HSE06 run on NaSb₃O₄I₂ [P1] finished: calculated band gap = 2.70 eV
r²SCAN+rVV10 run on LiTl₂YCl₆ [Fm3̄m] finished: formation energy = -2.01 eV per atom
r²SCAN+D4 run on AsNTeO₇ [C2] finished: calculated least direct gap = 2.26 eV
r²SCAN+U run on La2FeAlO6 [R-3] finished: density = 6.55 g/cm³, energy above competing phases = 21 meV/atom
r²SCAN+rVV10 run on AgInSn₂S₄ [C2/m] finished: volume = 22.8 Å³ per atom
r2SCAN run on Cs₃Rh₆Bi₂As₄ [I4/mmm] finished: formation energy = -0.60 eV per atom
r²SCAN+rVV10 run on BiBr [Cmcm] finished: density = 6.80 g/cm³, energy above competing phases = 87 meV/atom, cohesive energy = 2.47 eV/atom, states at Fermi level = 0.04 per eV per atom
HSE06 run on (NO₂)AgF₆ [R3̄] finished: calculated least direct gap = 3.52 eV
r²SCAN+rVV10 run on NH4Na2I3 [Imm2] finished: formation energy = -0.85 eV per atom
r²SCAN+rVV10, from the optical spectrum run on Sr₂AgO₃ [Immm] finished: plasma energy of the free electrons = 2.74 eV
at 0 K, PBEsol run on BiVO4 [Pmn21] finished: largest clamped Pockels coefficient r = 14.82 pm/V, largest clamped n³r = 179.9 pm/V, largest clamped n³r over the permittivity along the field = 5.61 pm/V
r2SCAN run on Ba₄Pd₅Si₃ [R3] finished: net magnetic moment = 0.00 μB per atom
HSE06 run on SrO [P6₃/mmc] finished: volume = 20.2 Å³ per atom [observed: SrO (Fm-3m): volume = 17.01 Å³/atom (diffraction)]
r²SCAN+rVV10 run on Na₂SrS₂ [P3̄m1] finished: net magnetic moment = 0.00 μB per atom
r2SCAN run on Ra₂IBrF₂ [P4mm] (remark: without LO-TO splitting) finished: highest zone-center phonon frequency = 246 cm⁻¹
r2SCAN run on FeNi₂P₂ [P4̄m2] finished: formation energy = -0.38 eV per atom
r2SCAN run on ScNiSi2 [Cmcm], (111) surface, no spin finished: work function = 4.24 eV
rev-vdW-DF2 run on (SCl2)(I2) [P2/c] finished: volume = 33.5 Å³ per atom
r2SCAN run on Gd₂FeH₆ [Fm3̄m] finished: density = 7.28 g/cm³, energy above competing phases = 59 meV/atom, cohesive energy = 3.51 eV/atom, states at Fermi level = 0.07 per eV per atom
r²SCAN+rVV10 run on BaNiN [P4₂/mmc] finished: volume = 18.3 Å³ per atom [observed: BaNiN (Pnma): volume = 19.89 Å³/atom (diffraction)]
the Bethe-Salpeter equation (on r²SCAN's bands) run on Ca(OH)F [P2₁/m], gap: G0W0 finished: binding energy of the lowest singlet exciton by the Bethe-Salpeter equation = 1.233 eV, height of the first bright exciton above the lowest singlet = 0.000 meV, separation of the lowest singlet from the first that isn't dark = 0.000 meV, total oscillator strength of the first bright exciton = 2.12 per nm³, best-polarised oscillator strength of the first bright exciton = 6.3 per nm³, height of the lowest singlet exciton above the lowest triplet = 196.1 meV
HSE06 run on Zn₆SnO₈ [Fm3̄m] finished: least vertical distance from the electrons' band to the next, near its edge, in HSE06, up to 5 eV = 3.41 eV
r2SCAN run on BeCN2 [R3m] finished: formation energy = -0.45 eV per atom
r2SCAN run on CuZnSb [F4̄3m] finished: density = 6.93 g/cm³, energy above competing phases = 219 meV/atom, cohesive energy = 2.51 eV/atom, states at Fermi level = 0.16 per eV per atom